r2SCAN0 run on Cu3Mg(OH)6Cl2 in P-3m1 finished: Debye characteristic temperature = 440 K
r2SCAN+D3 run on dipotassium trimolybdate (K2Mo3O10) in C2/c, monoclinic finished: high-frequency dielectric constant = 3.23
vdW-DF2 run on spinel ferrous chromite finished: spin magnetic moment of Fe = 3.13 μ_B, spin magnetic moment of Cr = 2.42 μ_B
vdW-DF-cx run on Ag8Se6Sn in Pmn2_1, orthorhombic (remark: it relaxed far from the starting structure) finished: formation energy per atom = -0.09 eV/atom [measured: formation enthalpy -320 kJ/mol (from the EMF of concentration cells)]
optB88-vdW run on BaIn2La2Se7 in Pbam, orthorhombic finished: formation energy per atom = -1.52 eV/atom
r2SCAN+rVV10, corrected for spin-orbit coupling run on Hg3K2S8Sn2 in Aea2, orthorhombic finished: formation energy per atom = -0.66 eV/atom
BLYP run on brannerite-type magnesium metavanadate in C2/m, monoclinic (remark: it relaxed far from the starting structure) finished: unit-cell parameter a = 10.356 Å, lattice constant b = 3.156 Å, c = 13.769 Å, β angle = 106.44 ° [measured: a = 9.279, b = 3.502, c = 6.731 Å (powder, X-ray diffraction, on the paper's own axes)]
r2SCANh run on Bi2Ga4O9 in Pbam finished: elastic constant C33 = 230 GPa, elastic constant C44 = 70.9 GPa, elastic constant C66 = 80.3 GPa
PBE0 run on CsCl-type LuPd in Pm-3m, cubic finished: unit-cell parameter a = 3.442 Å [measured: a = 3.415 Å (diffraction)]
rVV10 run on Mn3B4 in Immm finished: average volume per atom = 8.0 Å3/atom [measured: volume 8.24 Å³/atom (diffraction)]
SCAN run on sylvanite AgAuTe4 (remark: the same as without the splitting, since it is a metal in SCAN) finished: maximum Gamma-point phonon wavenumber with the LO-TO correction = 176 1/cm
revPBE+D3 run on wurtzite cadmium(II) selenide (remark: without LO-TO splitting) finished: top zone-centre optical mode = 189 1/cm